Q: What does OFR2 give for Ta3Cr5 (Cmmm) (+1.5% [010] uniaxial strain)?
A: The cell volume per atom is 13.7 A^3/atom.

Q: What does rev-vdW-DF2 give for Ni3Ga2Se2 (R-3m)?
A: The cell volume per atom is 15.3 A^3/atom.

Q: What does vdW-DF2 give for Ru2CoNiAl4 (P4/mmm) (ordered P4/mmm structure with 100% unlike-atom pairs)?
A: The cell volume per atom is 13.3 A^3/atom.

Task: estimate the r²SCAN+D3(BJ) result for Hf2ZrO (Cc) (+0.5% biaxial strain parallel to (001)).
Answer: cell volume per atom 17.3 A^3/atom

Task: estimate the HSE06+D3(BJ) result for C4H6Se4 (P21/c).
Answer: cell volume per atom 12.4 A^3/atom

Task: estimate the PET-OMat-S (machine-learned potential) result for GeSi7C2 (Imm2).
Answer: cell volume per atom 15.9 A^3/atom

Q: What does optB86b-vdW give for BaIrPb (P4/nmm) (under 4 GPa pressure)?
A: The cell volume per atom is 26.6 A^3/atom.

Q: What does HSE06 give for Ti2TaMoCu2 (P4mm)?
A: The cell volume per atom is 15.1 A^3/atom.

Task: estimate the PET-OMat-S (machine-learned potential) result for FeIr3 (Pm-3m) (+0.8% uniaxial strain along [001]).
Answer: cell volume per atom 14.0 A^3/atom

Q: What does PBEsol give for Heusler MnCo2Ge?
A: The cell volume per atom is 11.3 A^3/atom.

Task: estimate the r²SCAN+rVV10 result for C6H11F6N2P (P2_1/c).
Answer: cell volume per atom 9.1 A^3/atom
Measurements on it find a volume of 9.88 Å³/atom (173 K, diffraction).

Q: What does HSE06 give for K2CdTiO4 (I-4) (remark: doubtful: it relaxed to a cell whose proportions differ from the given one's by over 8%)?
A: The cell volume per atom is 17.8 A^3/atom.

Q: What does SCAN+rVV10 give for AgGaS2 (P3m1) (-1.5% [11-20] uniaxial strain)?
A: The cell volume per atom is 19.2 A^3/atom.
In experiments on unstrained AgGaS2 (I-42d), the volume is 21.15 Å³/atom (diffraction).

Q: What does vdW-DF-C09 give for WNi7 (I4/mmm)?
A: The cell volume per atom is 11.0 A^3/atom.

Task: estimate the r²SCAN+D3(BJ) result for CaCuO2 (P2_1/m) (under 6 GPa pressure).
Answer: cell volume per atom 11.4 A^3/atom

Task: estimate the PET-MAD-S 1.6 (machine-learned potential) result for RaAgSH (P4/nmm).
Answer: cell volume per atom 23.0 A^3/atom